Computed values

According to revTPSS, WAs2 (P6222) has a mean density of states in a window of roughly ±0.2 eV centred on E_F of 0.515 states/eV per atom.
At the SevenNet-l3i5 (machine-learned potential) level, intermetallic TiMo (Cmmm, orthorhombic) (under uniaxial strain of -1.6% in the [010] direction) shows an E(ε) − E(0) of 1.695 meV atom⁻¹ and a σ (uniaxial, tension positive) of -2.079 GPa.
According to PET-OMAD-S (machine-learned potential), a sheet of AlBSb2 has a formation energy of 0.79 eV/atom.
At the MEAM (force field) level, Cu3Ni (I4/mmm) shows a volume of 11.6 Å³ per atom.
At the PET-OMat-S (machine-learned potential) level, yttrium aluminum oxide (YAlO₃) (I4/mcm, tetragonal) (pressurized to 2 GPa) shows a volume of 10.2 Å³ per atom. Experiment gives YAlO3 (P63/mmc) at ambient pressure a volume of 12.34 Å³/atom (diffraction).
At the PBE level, Li3Al2 (R-3m) (+3.6% biaxial strain in the (11-20) plane) shows a volume of 17.2 Å³ per atom.
At the GFN1-xTB (tight binding) level, SnSi₄C₅ (P3m1, trigonal) shows a bulk elastic modulus of 200 GPa.
At the PBE+D3(BJ) level, ScTaSe₂Te₂ (P3m1, trigonal) (under uniaxial strain of -2% in the [11-20] direction) shows a calculated energy gap of 0.00 eV.
According to PBEsol, intermetallic W₃Nb₃PtAg (Pmmm, orthorhombic) (with the lattice vectors of W₃Mo₃PtAg) has a bulk elastic modulus of 304 GPa.
At the Stillinger-Weber (force field) level, Zn3SeTe2 (P3m1) (-1% biaxial strain in the (0001) plane) shows a volume of 26.1 Å³ per atom.
According to SevenNet-l3i5 (machine-learned potential), intermetallic Co₂AgAl₂ (I4/mmm, tetragonal) (remark: doubtful: it relaxed to a cell whose proportions differ from the given one's by over 8%) has a volume of 13.5 Å³ per atom.
At the r²SCAN+rVV10 level, AgCuIn (Imma) (remark: doubtful: it includes the strain energy of another functional's geometry) shows a formation energy of 0.05 eV/atom.
According to PBE+D3(BJ), tungsten sulfide (WS₃) (P-42₁m, tetragonal) (pressurized to 0.5 GPa) has an electron effective mass of 1.28 mₑ.
At the r2SCAN level, cadmium zinc mercury telluride (Cd₄ZnHgTe₆) (Pm, monoclinic) (under uniaxial strain of +0.75% in the [010] direction) shows a volume of 34.2 Å³ per atom.
At the PBE level, CuAu-I ordered InGaAs₂ (remark: without LO-TO splitting) shows a highest Γ-point phonon frequency of 230 cm-1.
At the PET-OMAD-S+D3(BJ) (machine-learned potential) level, berndtite (SnS₂) (P-3m1, trigonal) shows a volume of 21.0 Å³ per atom.